Simulation summary

Ti5TlSe8 in #12, at 2 GPa | PBE | cell volume per atom 20.8 Å³ per atom; vs experiment: Ti5TlSe8 (C2/m) at ambient pressure: volume 21.22 Å³/atom (diffraction)
Zr2CaSrO6 in #123 | LAK | cell volume per atom 14.4 Å³ per atom